* rock-salt ScN (space group Fm3̄m, No. 225), (111) in-plane biaxial strain of +2%: PBE (remark: without LO-TO splitting) highest zone-center phonon 252 cm-1 [expt.: ScN (Fm-3m): highest zone-centre phonon 340.7 cm⁻¹ (film, spectroscopic ellipsometry)]
* In2GaP3 (space group Imm2), +1.6% uniaxial strain along [010], other dimensions held: PBEsol (remark: without LO-TO splitting) highest zone-center phonon 350 cm-1
* HfTaC₂ (space group P4/mmm, No. 123): SevenNet-l3i5 (machine-learned potential) (remark: without LO-TO splitting) highest zone-center phonon 553 cm-1
* NaTlSb₂Se₄ (space group C2/m, No. 12), ε_[001] = +1%, uniaxial: PBEsol (remark: without LO-TO splitting) highest zone-center phonon 176 cm-1
* WP (space group P6̄m2, No. 187), constrained to the NbP lattice: PET-OMat-S (machine-learned potential) (remark: without LO-TO splitting) highest zone-center phonon 333 cm-1
* Hg₂ZnS₂Se (space group I4̄m2, No. 119): PET-OMAD-S (machine-learned potential) (remark: without LO-TO splitting) highest zone-center phonon 277 cm-1
* nisbite (NiSb₂), (010) in-plane biaxial strain of -0.8%: r2SCAN (remark: without LO-TO splitting) highest zone-center phonon 243 cm-1
* TaNb₂VO₁₀ (space group Amm2, No. 38): PBE (remark: without LO-TO splitting) highest zone-center phonon 959 cm-1
* 1T-HfS2 (space group P-3m1), -3% biaxial strain in the (0001) plane, other dimensions held: PBE+D3(BJ) (remark: without LO-TO splitting) highest zone-center phonon 352 cm-1 [expt.: unstrained HfS2 (P-3m1): highest zone-centre phonon 336 cm⁻¹ (single crystal, Raman scattering)]
* GeSe₂, nanosheet, in-plane ε_xx = ε_yy = +3.2%: PBE+D3 (remark: without LO-TO splitting) highest zone-center phonon 278 cm-1
* L12 Ni3Fe (space group Pm-3m): PBE (remark: without LO-TO splitting) highest zone-center phonon 270 cm-1
* calcite-type VBO₃: PBEsol (remark: without LO-TO splitting) highest zone-center phonon 1185 cm-1
* ordered GeS₀.₅Se₀.₅ (space group P4/mmm, No. 123): PBE (remark: without LO-TO splitting) highest zone-center phonon 122 cm-1
* NbWS₂Se₂ (space group P6̄m2, No. 187): GFN1-xTB (tight binding) (remark: without LO-TO splitting) highest zone-center phonon 433 cm-1
* Fe₆MnPt (space group P4/mmm, No. 123): PET-OMat-S (machine-learned potential) (remark: without LO-TO splitting) highest zone-center phonon 292 cm-1
* CuZnO₂ (space group P3m1, No. 156): SevenNet-0 (machine-learned potential) (remark: without LO-TO splitting) highest zone-center phonon 445 cm-1
* rock-salt NaBr (space group Fm-3m), at 4 GPa: PBE (remark: without LO-TO splitting) highest zone-center phonon 174 cm-1 [expt.: NaBr (Fm-3m): highest zone-centre phonon 135 cm⁻¹ (film, far-infrared transmission)]
* Na₂MoO₄ (space group Fd3̄m, No. 227), ε_[001] = +1%, uniaxial: PBEsol (remark: without LO-TO splitting) highest zone-center phonon 894 cm-1 [expt.: unstrained Na2MoO4 (cubic spinel, Fd-3m): highest zone-centre phonon 888 cm⁻¹ (powder, 300 K, Raman spectroscopy)]
* Sn₃Se₂Te (space group P3̄m1, No. 164), +1.5% biaxial strain in (0001), no Poisson relaxation: PBEsol (remark: without LO-TO splitting) highest zone-center phonon 146 cm-1
* ordered Ga₀.₇₅Al₀.₂₅N (space group Cmmm, No. 65): PBE (remark: without LO-TO splitting) highest zone-center phonon 644 cm-1
* CrTaC2 (space group R-3m): SevenNet-0 (machine-learned potential) (remark: without LO-TO splitting) highest zone-center phonon 659 cm-1
* CePd₂P₂ (space group I4/mmm, No. 139): PET-OMat-S (machine-learned potential) (remark: without LO-TO splitting) highest zone-center phonon 400 cm-1
* ordered In₀.₈Ga₀.₂P₀.₈As₀.₂ (space group Imm2, No. 44): GFN1-xTB (tight binding) (remark: without LO-TO splitting) highest zone-center phonon 356 cm-1
* PtAuIn₄ (space group R3̄m, No. 166): SevenNet-l3i5 (machine-learned potential) (remark: without LO-TO splitting) highest zone-center phonon 126 cm-1